Computed values

[HSE06@PBE] ZrSnO₄ (Pmn2₁, no. 31): theoretical band gap = 3.7 eV
[HSE06@PBE] Pt₃TeSSe₄, two-dimensional (2D) nanosheet, uniaxial strain εxx = +0.8%, x ∥ shortest lattice vector: theoretical band gap = 1.7 eV
[r2SCAN] NaMgNdHg (F4̄3m, no. 216), [001] axis strained uniaxially by -2% (remark: not the ground state): theoretical band gap = 0.0 eV
[GW (G0W0@PBEsol)] ordered AlSe₀.₅S₀.₅ (P6̄m2, no. 187): theoretical band gap = 2.2 eV
[PBE0@PBE] ordered Hg₀.₅Zn₀.₅S (P3m1, no. 156), at 1 GPa: theoretical band gap = 1.9 eV
[PBE] Sr₄Bi₃ (I4̄3d, no. 220), uniaxial [111] strain of +2.4%, laterally clamped: theoretical band gap = 0.0 eV
[PW91] AgCu₂Au (P3m1, no. 156), +2.4% biaxial strain parallel to (101̄0), zero out-of-plane strain: theoretical band gap = 0.0 eV
[HSE06@PBE] ordered Pb₄CdS₂.₅Te₂.₅ (Cm, no. 8): theoretical band gap = 1.2 eV
[GW (G0W0@PBE)] NaSi₂N₃ (Cmc2₁, no. 36), [010] axis strained uniaxially by -0.8%: theoretical band gap = 6.1 eV
[r2SCAN0] NaLaSn₂O₆ (Fm3̄m, no. 225): theoretical band gap = 4.8 eV
[HSEsol] CdTiN₂ (R3̄m, no. 166): theoretical band gap = 1.8 eV
[PBEsol] ferroelectric LiNbO₃ (R3c, no. 161): theoretical band gap = 3.5 eV; vs lab value: band gap = 3.76 eV (powder, diffuse reflectance)